ordered Na₂Mo₀.₅W₀.₅O₄ [F4̄3m], +1.2% [110] uniaxial strain
functional: r2SCAN
average volume per atom: 13.4 Å3/atom

Co₇Zr₄Ge₆ [Im3̄m]
functional: PBEsol
unit-cell edge length a: 7.788 Å
ρ_calc: 8.529 g/cm3
mean nearest-neighbour distance: 2.493 Å

TiGe [P4/nmm]
functional: rSCAN
DOS at EF: 0.552 states/eV per atom
Fermi velocity averaged over the Fermi surface: 4.854 10⁵ m/s

NiBr₂, atomically thin sheet
functional: PBEsol
maximum local spin moment: 1.374 μB

HfTaSe₂S₂, atomically thin sheet
functional: PW91
remark: doubtful
E_vac − EF: 4.89 eV

galena (PbS) [Fm-3m]
functional: r2SCAN
average volume per atom: 26.4 Å3/atom
measured: volume 26.15 Å³/atom (diffraction)

rutile SnO2 [P42/mnm], +1% biaxial strain in the (001) plane
functional: HSE06@PBE
calculated band gap: 2.90 eV
measured: unstrained SnO2 (rutile, P42/mnm): band gap 3.59 eV

CsCl-type IrAl
functional: PBE
average volume per atom: 13.7 Å3/atom

Pb₃Ge₂Sn [P3m1]
functional: PET-MAD-S 1.6 (machine-learned potential)
frequency of the lowest Γ-point optical mode (negative values denote imaginary frequencies): 23.33 cm^-1

zinc-blende GaN [F-43m]
functional: r2SCAN
bulk elastic modulus: 193 GPa
measured: GaN (hexagonal): bulk modulus 210 GPa (derived from measured elastic constants, Brillouin scattering)

ordered LiGaS₀.₂₅Se₁.₇₅ [P3m1]
functional: MACE-MPA-0 (machine-learned potential)
remark: doubtful: it includes the strain energy of another functional's geometry
ΔHf: -0.65 eV per atom

PbF₂ [Fm3̄m], [110], [001] shear strain component = +1.5%
functional: PBE
calculated minimum direct energy gap: 4.562 eV
measured: unstrained PbF2 (Fm-3m): band gap 5.84 eV (298 K, reflectance)

MoSnO₅ [Pmn2₁]
functional: SCAN
effective mass of electrons: 1.12 m₀

Cd₃Na₂Te₄ [P4̄3m]
functional: r²SCAN+rVV10
calculated minimum direct energy gap: 1.368 eV

NbCd3 [Pm-3m]
functional: MACE-MPA-0 (machine-learned potential)
bulk elastic modulus: 103 GPa

ordered CdSe₀.₅Te₀.₅ [R3m]
functional: LDA
Hill-averaged shear modulus GH: 14.57 GPa
Young's modulus (Voigt–Reuss–Hill average): 40.08 GPa
energy relative to the P4̄m2 phase: 3.88 meV atom⁻¹

NiRuSi₄ [P4/mmm]
functional: PBE
DOS near EF (about ±0.2 eV): 0.359 states/eV per atom

ordered Si₀.₅Sn₀.₅ [Imm2], biaxially strained by -1.2% in the (001) plane
functional: mBJ
calculated band gap: 0.24 eV

ZrHfO₃Te, atomically thin sheet, uniaxial ε = -1% along the shortest lattice translation
functional: MS2
calculated minimum direct energy gap: 1.639 eV

AlGa₂As₃ [P3m1], -2.4% (101̄0) biaxial strain, out-of-plane dimension fixed
functional: PBE
strain energy: 14.57 meV atom⁻¹
mean in-plane normal stress in the tension-positive convention: -4.261 GPa

ZnSnPAs [Pmm2], -1% uniaxial strain along [010]
functional: rev-vdW-DF2
calculated band gap: 0.00 eV

GaAuAsCl [I2₁2₁2₁]
functional: HSE06
calculated minimum direct energy gap: 1.464 eV

W2SSe3 [P3m1], -1.5% uniaxial strain along [1-100], other dimensions held
functional: vdW-DF-C09
calculated band gap: 0.81 eV

CuNa₂LiSe₂ [P6̄m2], biaxially strained by -1% in the (0001) plane
functional: PBEsol
unit-cell edge length a: 4.114 Å
c lattice constant: 7.980 Å
ρ_calc: 3.897 g/cm3
mean nearest-neighbour distance: 2.613 Å
shortest Na–X distance (X in the first shell): 3.088 Å
longest Na–neighbour distance in the first coordination sphere: 3.115 Å

ordered GeS₀.₂Se₀.₂Te₀.₆ [Cm]
functional: r2SCAN
orientationally averaged effective hole mass (harmonic average): 0.259 m₀

CdI2-type SnSe₂
functional: HSE06@PBE
calculated band gap: 0.89 eV
measured: band gap 1.02 eV

Ga₄Pd₄ZrSr [P4mm]
functional: PBE
unit-cell edge length a: 4.184 Å
c lattice constant: 10.79 Å
ρ_calc: 7.762 g/cm3
mean nearest-neighbour distance: 2.626 Å

SnSiO4 [Fmmm]
functional: PBE
calculated minimum direct energy gap: 2.395 eV

Fe2Co3Ag3 [P4mm], on the lattice of Fe2Co3Cu3
functional: r2SCAN
DOS near EF (about ±0.2 eV): 0.631 states/eV per atom
spin polarization P close to the Fermi level: -59.81 %
maximum local spin moment: 2.922 μB

ordered Ba₀.₅Sr₀.₅ZrO₃ [Amm2], biaxially strained by +0.8% in the (100) plane
functional: HSE06@PBE
calculated minimum direct energy gap: 5.450 eV

fcc Al
functional: PET-OMat-S (machine-learned potential)
bulk elastic modulus: 76 GPa
measured: bulk modulus 76 GPa (polycrystal, average value)

WNbSr₂O₆ [P4/m]
functional: r2SCAN
DOS near EF (about ±0.2 eV): 0.242 states/eV per atom